Simulation summary

- 6H-silicon carbide, Ga substitutional on Si (site 3 of 3), 1/24 substitution: DFT-PBEsol theoretical widest gap near the Fermi level 1.673 eV, theoretical gap between filled and empty levels 0.000 eV; vs experiment: undoped SiC (6H, P63mc): band gap = 3.03 eV (0 K, indirect)
- hcp scandium, (10-10) facet, film thickness 11.5 Å: r²SCAN+rVV10 (remark: doubtful: it includes the strain energy of another functional's geometry) surface energy 1.40 J/m²
- TiSiGe [#13], neutral Si monovacancy, 24-atom simulation cell: DFT-PBE density of states within about 0.4 eV of the Fermi level 0.518 states/eV per atom
- indium gallium aluminum antimonide InGaAl₂Sb₄ [#160], (11-20) facet, film thickness 4.4 Å: DFT-PBEsol surface energy 0.47 J/m²
- tetragonal gamma-lithium metaaluminate, (001) facet, film thickness 6.3 Å: HSE06@PBE ionization energy 7.69 eV
- vacancy-ordered double perovskite cesium hexachloroplumbate(IV) [#225]: DFT-HSE06 theoretical widest gap near the Fermi level 4.085 eV, theoretical gap between filled and empty levels 2.485 eV
- B2 HfCo [Pm-3m], (110) surface, 13.2 Å film: rev-vdW-DF2 (remark: not the ground state; doubtful: it includes the strain energy of another functional's geometry) surface energy 1.90 J/m²
- RbAuIBr2 [P-1], neutral Rb interstitial, 30-atom cell, from the pure elements: revTPSS (remark: doubtful: it includes the strain energy of another functional's geometry) formation energy -2.01 eV
- SnGe₃S₄Se₄, two-dimensional (2D) nanosheet: HSE06@PBE (remark: doubtful) electron affinity 5.33 eV
- In5GaSe6 [Cm]: PBE+D3 hole mass (harmonic mean over directions) 0.114 m_e
- hexagonal cadmium telluride, (11-20) facet, film thickness 4.7 Å: DFT-PBE theoretical band gap 2.21 eV; vs experiment: CdTe (P63mc): band gap = 1.47 eV (film, UV-Vis absorption)
- magnesium platinum oxide MgPtO₂ [#166], (11-20) facet, film thickness 4.5 Å: DFT-PBE work function 4.44 eV
- intermetallic FeCo₃ [#123], (110) facet, film thickness 5.3 Å: DFT-PBE surface energy 2.46 J/m²
- GaSe (gallium(II) selenide), two-dimensional (2D) nanosheet: DFT-r2SCAN electron affinity 3.50 eV
- CeRh2P2 [P4/nmm]: MS2 (remark: doubtful: it includes the strain energy of another functional's geometry) formation energy -1.04 eV per atom
- In₂TeSe [#156]: SevenNet-0+D3(BJ) (machine-learned potential) lowest optical phonon at the zone centre (negative if imaginary) 12.42 cm⁻¹
- yttrium scandium indium nitride YSc₃InN₅ [#44]: MACE-MPA-0 (machine-learned potential) volume 12.5 Å³ per atom
- hafnium tin sulfide HfSnS₄ [#74], (110) facet, film thickness 5.1 Å: DFT-PBE (remark: doubtful: it includes the strain energy of another functional's geometry) surface energy 0.33 J/m²
- Zn₄GeSiO₈ [#82], neutral Zn interstitial, 28-atom cell, chemical potentials of the pure elements: DFT (LDA) formation energy 2.46 eV
- lithium vanadium oxide LiV₂O₅ [#62], W substitutional on vanadium (8-fold site), 1/8 substitution: DFT-PBEsol net spin moment of the cell 4.999 μB, largest spin moment on one atom 1.252 μB
- ZrSnSe3Te [P3m1], Sb substituting for Sn, 1 in 4: PBE+D3(BJ) substitution energy 0.71 eV
- GaAlPSb [R3m], Sn substituting for Sb (next to 1 Al and 3 Ga), 1 in 8: DFT-PBEsol lattice constant a 4.076 Å, lattice constant c 40.66 Å, mean distance from the doped site to its 4 nearest neighbours 2.575 Å, change in volume per atom -0.246 %
- MgZrO₃ (magnesium zirconate) [#161]: HSE06@PBE theoretical band gap 6.76 eV
- scandium indium aluminum oxide ScInAl₂O₆ [#164], (10-10) facet, film thickness 11.2 Å: DFT (LDA) theoretical smallest direct gap 1.859 eV
- ScAlN2 [R3m], (11-20) surface, 6.5 Å film: DFT (LDA) ionization energy 4.60 eV
- Zr₃Ge₃N₈ [#5], neutral Cu interstitial, 28-atom simulation cell: DFT-PBEsol theoretical widest gap near the Fermi level 1.126 eV, theoretical gap between filled and empty levels 0.000 eV
- Ta₆CN₂ [#149]: DFT-PBE volume 13.6 Å³ per atom
- TiZrSi₂Ge₂ [#3], Hf substitutional on Zr (next to 6 Ge and 4 Si), 1/4 substitution: PET-MAD-S 1.6 (machine-learned potential) substitution energy 0.19 eV
- hafnium niobium tantalum carbide Hf₂NbTa₂C₅ [#44]: DFT-PBEsol density of states within about 0.4 eV of the Fermi level 0.288 states/eV per atom
- potassium platinum carbide K₂PtC₂ [#164], (11-20) facet, film thickness 10.2 Å: DFT-PBEsol ionization energy 2.34 eV
- Ni₈GeSi₃ [#6]: PET-OMat-S (machine-learned potential) volume 11.2 Å³ per atom
- gold tin antimonide AuSn₂Sb₂ [#2], neutral Au interstitial, 30-atom simulation cell: DFT-PBEsol density of states within about 0.4 eV of the Fermi level 0.419 states/eV per atom